- NiAs-type PtSn (P63/mmc), -1% uniaxial strain along [11-20]: optB88-vdW mean atomic volume 22 Å^3/atom; vs lab value: unstrained PtSn (P63/mmc): volume = 19.78 Å³/atom (diffraction)
- SrCaSn2O6 (Pmma), Pmma order with 67% unlike pairs: DFT-LDA mean atomic volume 13 Å^3/atom
- Zn₃InAlO₆ (No. 160): DFT-LDA mean atomic volume 11 Å^3/atom
- Ge₈Si₇C (No. 8), at 4 GPa: GFN1-xTB (tight binding) mean atomic volume 20 Å^3/atom
- Mg4TeSeS2 (Cm): DFT (PBEsol) mean atomic volume 26 Å^3/atom
- ordered PbS₀.₈Se₀.₂ (No. 166), +0.8% uniaxial strain along [1-100]: DFT (PBE) mean atomic volume 28 Å^3/atom
- GeSb₂Te₄ (GST-124) (No. 119): DFT (PBE) mean atomic volume 33 Å^3/atom
- TiMoRu₂ (No. 123): MS2 mean atomic volume 14 Å^3/atom
- ordered GaTe₀.₅Se₀.₅ (No. 160): rev-vdW-DF2 mean atomic volume 28 Å^3/atom
- InBi (indium monobismuthide) (No. 194): DFT (PBEsol) mean atomic volume 30 Å^3/atom; vs lab value: InBi (P4/nmm): volume = 29.88 Å³/atom (diffraction)
- ZrSi₃O₈ (No. 42): AM05 mean atomic volume 21 Å^3/atom
- defect chalcopyrite cadmium gallium telluride: SevenNet-0 (machine-learned potential) mean atomic volume 34 Å^3/atom; vs lab value: volume = 31.32 Å³/atom (diffraction)
- LaY (No. 187), at 2 GPa: PET-MAD-S 1.6 (machine-learned potential) mean atomic volume 33 Å^3/atom
- Ta₃Nb₃V₂N₈ (No. 156): DFT (PBEsol) mean atomic volume 10 Å^3/atom
- rock-salt germanium(II) selenide (No. 225): revTPSS mean atomic volume 21 Å^3/atom; vs lab value: GeSe (Pnma): volume = 22.91 Å³/atom (diffraction)
- ordered Sc₀.₈Al₀.₂N (No. 166), -2.4% uniaxial strain along [0001]: DFT (PBEsol) mean atomic volume 10 Å^3/atom
- Hg₅S₃SeTe (No. 160): DFT (PBEsol) mean atomic volume 28 Å^3/atom
- Al2GaNP2 (P3m1), at 3 GPa: revPBE+D3(BJ) mean atomic volume 16 Å^3/atom
- Al₈C₃N₄ (No. 166), at 10 GPa: DFT (PBEsol) mean atomic volume 10 Å^3/atom; vs lab value: Al8C3N4 (R-3m) at ambient pressure: volume = 10.93 Å³/atom (diffraction)
- WTe₂ (tungsten(IV) telluride) (No. 160): DFT-LDA mean atomic volume 24 Å^3/atom
- WC-type NbN (P-6m2): DFT (PBEsol) mean atomic volume 11 Å^3/atom; vs lab value: volume = 10.44 Å³/atom (diffraction)
- LaYRu4Sb4 (C2/m), +1.5% uniaxial strain along [001]: DFT (PBE) mean atomic volume 22 Å^3/atom
- YCo₆Ga₆ (No. 71): DFT (PBE) mean atomic volume 14 Å^3/atom
- ordered In₀.₁₂₅Ga₀.₈₇₅P (No. 156): PET-OMat-S (machine-learned potential) mean atomic volume 22 Å^3/atom
- Li₃BiS₃ (No. 161): LAK mean atomic volume 21 Å^3/atom
- ZrPtS2Se2 (P2/m): PBE+D3(BJ) mean atomic volume 21 Å^3/atom
- NiCO3 (R-3c), spins alternating (0001) planes: DFT (PBE) mean atomic volume 9 Å^3/atom; vs lab value: NiCO3 (R-3c): volume = 8.98 Å³/atom (diffraction)
- K (elemental potassium) (No. 229): DFT-LDA mean atomic volume 59 Å^3/atom; vs lab value: volume = 71.77 Å³/atom (66 K, diffraction)
- ZrAl (P4/mmm): vdW-DF-C09 mean atomic volume 19 Å^3/atom
- ordered In₁.₅Ga₀.₅O₃ (No. 146), +2% biaxial strain in the (0001) plane: PET-OMat-S+D3(BJ) (machine-learned potential) mean atomic volume 12 Å^3/atom
- TiTa3Nb2C3 (Cm): r2SCAN meta-GGA mean atomic volume 14 Å^3/atom
- CsCl-type IrAl, at 2 GPa: r2SCAN meta-GGA mean atomic volume 13 Å^3/atom